{"formula": "RhIrP", "sg": "Fm-3m", "case": "(111) surface, sites: 1", "xc": "RPA, on RPBE's structures", "adsorption energy of H in the RPA [eV]": -0.23}
{"formula": "FeIrSn", "sg": "F-43m", "xc": "r2SCAN meta-GGA", "density [g/cm³]": 10.97, "energy above competing phases [meV/atom]": 112, "cohesive energy [eV/atom]": 5.14, "states at Fermi level [per eV per atom]": 0.24}
{"formula": "IrO24Ti11", "sg": "Pmmm", "xc": "r2SCAN+U", "shear modulus [GPa]": 110, "Young's modulus [GPa]": 286}
{"formula": "Cl10Cr2F2KTl3V2", "sg": "P1", "xc": "HSE06 hybrid DFT", "calculated band gap [eV]": 2.9}
{"formula": "V5S8", "sg": "C2/m", "case": "compare: elements", "xc": "DFT (PBEsol)", "band gap in PBEsol [eV]": 0.00}
{"formula": "Br2HSc", "sg": "P63/mmc", "xc": "an optimally tuned hybrid (PBE-based)", "tuned share of exact exchange at short range [%]": 41.1, "spread of the Wannier function that it's tuned on [Å²]": 1.91}
{"formula": "O6Sn2Ti", "sg": "P42/mnm", "xc": "a calculation of effective masses (r2SCAN on HSE06's structure, without spin-orbit coupling)", "density-of-states mass of the electrons [mₑ]": 1.16, "density-of-states mass of the holes [mₑ]": 1.60, "mean hole mass [mₑ]": 1.64, "electrons' least distance to the next band, among the states near their edge [eV]": 0.88, "electron mass in the lightest direction [mₑ]": 0.59, "electron mass in the heaviest direction [mₑ]": 1.75}
{"formula": "(041)-oriented NiPt2Sr5Zn2 surface", "sg": "Cmcm", "case": "NM calculation", "xc": "r2SCAN meta-GGA", "surface energy [J/m²]": 0.5}
{"formula": "K2Hf3Pd9As3P4", "sg": "Pm", "case": "(001) surface", "xc": "r2SCAN+rVV10", "surface energy [J/m²]": 0.9}
{"formula": "As24Ga16Ge3Zn5", "sg": "P2", "xc": "r2SCAN meta-GGA", "shear modulus [GPa]": 39, "Young's modulus [GPa]": 99}
{"formula": "Eu2H6Ru", "sg": "Fm-3m", "xc": "r2SCAN+rVV10", "largest atomic moment [μB]": 6.75, "magnetisation [T]": 1.60, "lead of parallel spins over the best other order [meV per magnetic atom]": 15}
{"formula": "NaO3 (sodium ozonide)", "sg": "Pcca", "xc": "r2SCAN+rVV10", "energy of formation [eV per atom]": -0.6}
{"formula": "cinnabar-type mercury(II) selenide", "xc": "r2SCAN+rVV10", "net moment [μB per atom]": 0.0}
{"formula": "RuTcV6", "sg": "I4/mmm", "xc": "r2SCAN meta-GGA", "calculated band gap [eV]": 0.0}
{"formula": "Cd2Pb3Bi", "sg": "I41/amd", "case": "(101) surface", "xc": "r2SCAN meta-GGA", "remark": "perhaps lowered by a distortion", "surface energy [J/m²]": 0.3}
{"formula": "AlAsBaO", "sg": "Cmcm", "xc": "r2SCAN meta-GGA", "shear modulus [GPa]": 46, "Young's modulus [GPa]": 110}
{"formula": "BeHgTe2", "sg": "I-42d", "xc": "HSE06 hybrid DFT", "calculated least direct gap [eV]": 1.83, "calculated band gap with spin-orbit coupling [eV]": 1.54}
{"formula": "Li8MgNi", "sg": "P4mm", "xc": "r2SCAN meta-GGA", "energy above competing phases [meV/atom]": 34, "states at Fermi level [per eV per atom]": 0.44}
{"formula": "Na2HgSe2", "sg": "C2/m", "xc": "r2SCAN+rVV10", "net moment [μB per atom]": 0.0}
{"formula": "Na2SiO3 (disodium metasilicate)", "sg": "Cc", "xc": "r2SCAN meta-GGA", "volume [Å³ per atom]": 12, "observed": "Na2SiO3 (Cmc21): volume = 12.58 Å³/atom (diffraction)"}
{"formula": "Ba2O12Re2W", "sg": "P21", "xc": "r2SCAN meta-GGA", "net moment [μB per atom]": 0.0}
{"formula": "(001)-oriented Ba2Pt surface", "sg": "Pnma", "xc": "r2SCAN+rVV10", "work function [eV]": 2.4}
{"formula": "Al2BiSb", "sg": "P-4m2", "xc": "r2SCAN meta-GGA", "shear modulus [GPa]": 29, "Young's modulus [GPa]": 73}
{"formula": "(01-12)-oriented AlFe2 surface", "sg": "P-3m1", "xc": "r2SCAN meta-GGA", "work function [eV]": 4.3}